Task: estimate the EAM (force field) result for FeCoPt2 in Pmm2.
Answer: shear modulus (VRH average) 61.90 GPa, VRH-averaged elastic modulus E 169.8 GPa, max. Γ phonon freq. (computed cell) 247.9 cm^-1, polycrystalline Poisson's ratio ν (Hill average) 0.372, vL (polycrystal) 4.319 km/s and polycrystalline transverse sound velocity 1.950 km/s

Task: estimate the PET-OMat-S (machine-learned potential) result for VFeNiPt in P4/mmm (SL with (m, n) = (1, 1)).
Answer: shear modulus (VRH average) 113.1 GPa, VRH-averaged elastic modulus E 287.7 GPa, C11 305.5 GPa, C12 173.4 GPa, C13 150.1 GPa and C33 334.2 GPa

Task: estimate the MACE-MPA-0 (machine-learned potential) result for LaSc3P4 in Cmmm.
Answer: shear modulus (VRH average) 58.86 GPa, VRH-averaged elastic modulus E 144.7 GPa, max. Γ phonon freq. (computed cell) 333.8 cm^-1, polycrystalline Poisson's ratio ν (Hill average) 0.229, vL (polycrystal) 6.508 km/s and polycrystalline transverse sound velocity 3.860 km/s

Task: estimate the GGA-PBEsol result for Pd4NiCu3 in P4/mmm.
Answer: shear modulus (VRH average) 47.72 GPa, VRH-averaged elastic modulus E 132.1 GPa, C11 305.6 GPa, C12 81.73 GPa, C13 184.9 GPa and C33 196.2 GPa

Q: What does PET-OMat-S (machine-learned potential) give for NaAgCd2In2S6 in Pm (SL with (m, n) = (1, 1))?
A: The shear modulus (VRH average) is 14.42 GPa, the VRH-averaged elastic modulus E is 39.06 GPa, the polycrystalline Poisson's ratio ν (Hill average) is 0.354, the vL (polycrystal) is 3.956 km/s, the polycrystalline transverse sound velocity is 1.878 km/s and the θD from elastic constants is 211.4 K.

Task: estimate the MACE-MPA-0 (machine-learned potential) result for Ba2Mg4CoPt in Amm2 (SL with (m, n) = (1, 1)).
Answer: shear modulus (VRH average) 22.23 GPa, VRH-averaged elastic modulus E 54.98 GPa, max. Γ phonon freq. (computed cell) 258.2 cm^-1, polycrystalline Poisson's ratio ν (Hill average) 0.237, vL (polycrystal) 3.655 km/s and polycrystalline transverse sound velocity 2.146 km/s

Q: What does SevenNet-l3i5 (machine-learned potential) give for PtAlIn in P4/mmm (SL with (m, n) = (2, 2))?
A: The shear modulus (VRH average) is 15.70 GPa, the VRH-averaged elastic modulus E is 44.92 GPa, the polycrystalline Poisson's ratio ν (Hill average) is 0.430, the vL (polycrystal) is 3.700 km/s, the polycrystalline transverse sound velocity is 1.295 km/s and the θD from elastic constants is 161.7 K.

Q: What does SevenNet-l3i5 (machine-learned potential) give for Ca2AgO3 in C2/m?
A: The shear modulus (VRH average) is 45.88 GPa, the VRH-averaged elastic modulus E is 116.3 GPa, the polycrystalline Poisson's ratio ν (Hill average) is 0.268, the vL (polycrystal) is 5.578 km/s, the polycrystalline transverse sound velocity is 3.141 km/s and the θD from elastic constants is 431.2 K.

Task: estimate the r²SCAN+D3(BJ) result for Bi2Se2ICl in P3m1 (SL with (m, n) = (2, 2)).
Answer: shear modulus (VRH average) 12.28 GPa, VRH-averaged elastic modulus E 31.27 GPa and polycrystalline Poisson's ratio ν (Hill average) 0.273

Task: estimate the SevenNet-l3i5 (machine-learned potential) result for FeCoPd3 in R3m.
Answer: shear modulus (VRH average) 69.76 GPa, VRH-averaged elastic modulus E 183.1 GPa, C11 290.2 GPa, C12 116.0 GPa, C13 82.04 GPa and C33 322.6 GPa

Q: What does PET-MAD-S 1.6+D3(BJ) (machine-learned potential) give for Zn2Cd2SSeTe2 in P-4 (2 + 2 superlattice)?
A: The shear modulus (VRH average) is 19.40 GPa, the VRH-averaged elastic modulus E is 51.72 GPa, the polycrystalline Poisson's ratio ν (Hill average) is 0.333, the vL (polycrystal) is 3.742 km/s, the polycrystalline transverse sound velocity is 1.874 km/s and the θD from elastic constants is 208.3 K.

Task: estimate the MEAM (force field) result for Mn2CoNi in Cmmm.
Answer: shear modulus (VRH average) 60.89 GPa, VRH-averaged elastic modulus E 162.8 GPa, max. Γ phonon freq. (computed cell) 271.6 cm^-1, polycrystalline Poisson's ratio ν (Hill average) 0.337, vL (polycrystal) 5.512 km/s and polycrystalline transverse sound velocity 2.732 km/s

Q: What does SevenNet-0 (machine-learned potential) give for SrNiPdGaSi in Pma2 (2 + 2 superlattice)?
A: The shear modulus (VRH average) is 20.96 GPa, the VRH-averaged elastic modulus E is 58.08 GPa, the polycrystalline Poisson's ratio ν (Hill average) is 0.385, the vL (polycrystal) is 4.209 km/s, the polycrystalline transverse sound velocity is 1.819 km/s and the θD from elastic constants is 231.9 K.

Q: What does SevenNet-l3i5+D3(BJ) (machine-learned potential) give for Lu2TaNbO8 in P-1 (2 + 2 superlattice)?
A: The shear modulus (VRH average) is 69.47 GPa, the VRH-averaged elastic modulus E is 182.2 GPa, the polycrystalline Poisson's ratio ν (Hill average) is 0.311, the vL (polycrystal) is 5.365 km/s, the polycrystalline transverse sound velocity is 2.809 km/s and the θD from elastic constants is 410.7 K.

Measurements on ZnO (P63mc) find a shear modulus of 45.5 GPa (298 K, isotropic average from single-crystal elastic constants), a Poisson's ratio of 0.345 (isotropic average of measured elastic constants), a longitudinal speed of sound of 6350 m/s and a transverse speed of sound of 2868 m/s (ceramic, conventionally sintered, extrapolated to zero porosity, ultrasonic velocity). Measurements on ZnO (wurtzite, P63mc) find a Debye temperature of 416 K (calorimetric, low-temperature limit).
Task: estimate the PBEsol0 result for rock-salt ZnO in Fm-3m.
Answer: shear modulus (VRH average) 82.35 GPa, C44 98.97 GPa, polycrystalline Poisson's ratio ν (Hill average) 0.293, vL (polycrystal) 6.298 km/s, polycrystalline transverse sound velocity 3.407 km/s and θD from elastic constants 534.0 K

Q: What does r²SCAN give for InGaAs2 in P3m1 (SL with (m, n) = (3, 3))?
A: The shear modulus (VRH average) is 34.62 GPa, the VRH-averaged elastic modulus E is 87.87 GPa, the polycrystalline Poisson's ratio ν (Hill average) is 0.269, the hardness (Vickers, empirical estimate) is 5.228 GPa, the vL (polycrystal) is 4.495 km/s and the polycrystalline transverse sound velocity is 2.527 km/s.

Q: What does MACE-MPA-0 (machine-learned potential) give for Co2HfGe2 in I4/mmm?
A: The shear modulus (VRH average) is 63.52 GPa, the VRH-averaged elastic modulus E is 169.7 GPa, the C11 is 214.6 GPa, the C12 is 135.0 GPa, the C13 is 149.9 GPa and the C33 is 263.9 GPa.

Q: What does SevenNet-l3i5 (machine-learned potential) give for MoWCoNi in P4/nmm (SL with (m, n) = (1, 1))?
A: The shear modulus (VRH average) is 49.43 GPa, the VRH-averaged elastic modulus E is 139.8 GPa and the polycrystalline Poisson's ratio ν (Hill average) is 0.414.

Task: estimate the EAM (force field) result for Co3Pt in P4/mmm.
Answer: shear modulus (VRH average) 54.88 GPa, VRH-averaged elastic modulus E 150.0 GPa, C11 283.4 GPa, C12 130.0 GPa, C13 172.8 GPa and C33 189.7 GPa

Task: estimate the PET-MAD-S 1.6 (machine-learned potential) result for W2SiGe3 in Amm2.
Answer: shear modulus (VRH average) 145.1 GPa, VRH-averaged elastic modulus E 344.1 GPa, polycrystalline Poisson's ratio ν (Hill average) 0.186, vL (polycrystal) 5.684 km/s, polycrystalline transverse sound velocity 3.531 km/s and θD from elastic constants 474.2 K

Q: What does PET-OMat-S (machine-learned potential) give for Fe2NiAl in F-43m?
A: The shear modulus (VRH average) is 84.34 GPa, the VRH-averaged elastic modulus E is 216.6 GPa, the C11 is 223.4 GPa, the C12 is 138.9 GPa, the C44 is 133.6 GPa and the max. Γ phonon freq. (computed cell) is 339.1 cm^-1.

Q: What does MACE-MPA-0 (machine-learned potential) give for MgIr2Sn2 in Pmmn?
A: The shear modulus (VRH average) is 44.90 GPa, the VRH-averaged elastic modulus E is 120.4 GPa, the polycrystalline Poisson's ratio ν (Hill average) is 0.341, the vL (polycrystal) is 4.066 km/s, the polycrystalline transverse sound velocity is 1.997 km/s and the θD from elastic constants is 249.9 K.

Task: estimate the PET-OMat-S (machine-learned potential) result for SrLiIn2Sn in I4mm.
Answer: shear modulus (VRH average) 17.72 GPa, VRH-averaged elastic modulus E 44.31 GPa, C11 47.75 GPa, C12 20.80 GPa, C13 18.85 GPa and C33 53.49 GPa

Q: What does MACE-MPA-0 (machine-learned potential) give for CoIrPt2Cu2 in C2/m (SL with (m, n) = (1, 1))?
A: The shear modulus (VRH average) is 86.37 GPa, the VRH-averaged elastic modulus E is 229.0 GPa, the max. Γ phonon freq. (computed cell) is 224.9 cm^-1, the polycrystalline Poisson's ratio ν (Hill average) is 0.326, the vL (polycrystal) is 4.637 km/s and the polycrystalline transverse sound velocity is 2.359 km/s.

Task: estimate the EAM (force field) result for Co4PtNi in P6/mmm.
Answer: shear modulus (VRH average) 61.76 GPa, VRH-averaged elastic modulus E 168.6 GPa, C11 340.4 GPa, C12 181.1 GPa, C13 109.4 GPa and C33 387.8 GPa

Task: estimate the SevenNet-l3i5 (machine-learned potential) result for Fe2CuCo2NiCdGa in Pmm2 (SL with (m, n) = (1, 1)).
Answer: shear modulus (VRH average) 48.28 GPa, VRH-averaged elastic modulus E 131.0 GPa, max. Γ phonon freq. (computed cell) 251.8 cm^-1, polycrystalline Poisson's ratio ν (Hill average) 0.357, vL (polycrystal) 4.983 km/s and polycrystalline transverse sound velocity 2.350 km/s

Task: estimate the SevenNet-l3i5 (machine-learned potential) result for ScNiGa in Imma.
Answer: shear modulus (VRH average) 47.07 GPa, VRH-averaged elastic modulus E 124.6 GPa, max. Γ phonon freq. (computed cell) 314.1 cm^-1, polycrystalline Poisson's ratio ν (Hill average) 0.324, vL (polycrystal) 5.393 km/s and polycrystalline transverse sound velocity 2.753 km/s

Q: What does GGA-PBEsol give for CdTiAlGa in Pmm2 (2 + 2 superlattice) (remark: doubtful: differences from other cells or methods may come from unequal k-meshes, smearings or other settings)?
A: The shear modulus (VRH average) is 63.65 GPa and the VRH-averaged elastic modulus E is 159.1 GPa.

Q: What does PET-OMAD-S (machine-learned potential) give for Cd2SeS in P3m1 (SL with (m, n) = (2, 2))?
A: The shear modulus (VRH average) is 15.71 GPa, the VRH-averaged elastic modulus E is 43.03 GPa, the polycrystalline Poisson's ratio ν (Hill average) is 0.370, the vL (polycrystal) is 3.793 km/s, the polycrystalline transverse sound velocity is 1.725 km/s and the θD from elastic constants is 194.4 K.

Task: estimate the SevenNet-0 (machine-learned potential) result for fluorite-type NiSi2.
Answer: shear modulus (VRH average) 22.49 GPa, VRH-averaged elastic modulus E 64.24 GPa, C11 167.4 GPa, C12 139.5 GPa, C44 30.95 GPa and polycrystalline Poisson's ratio ν (Hill average) 0.428

Task: estimate the SevenNet-l3i5 (machine-learned potential) result for Hf3Pt2Ni in P21/m.
Answer: shear modulus (VRH average) 28.12 GPa, VRH-averaged elastic modulus E 79.42 GPa, polycrystalline Poisson's ratio ν (Hill average) 0.412, vL (polycrystal) 3.526 km/s, polycrystalline transverse sound velocity 1.364 km/s and θD from elastic constants 175.6 K

As measured, SnO2 (P42/mnm) has a shear modulus of 101.7 GPa, a Young's modulus of 263 GPa (298 K), a C11 of 261.7 GPa (cassiterite (rutile structure), 298 K), a C12 of 177 GPa (single crystal, ultrasonic pulse superposition), a C13 of 155.5 GPa (single crystal) and a C33 of 449.6 GPa (cassiterite (rutile structure), 298 K).
Q: What does HSE give for rutile SnO2 in P42/mnm?
A: The shear modulus (VRH average) is 100.4 GPa, the VRH-averaged elastic modulus E is 259.8 GPa, the C11 is 257.4 GPa, the C12 is 173.3 GPa, the C13 is 154.3 GPa and the C33 is 450.8 GPa.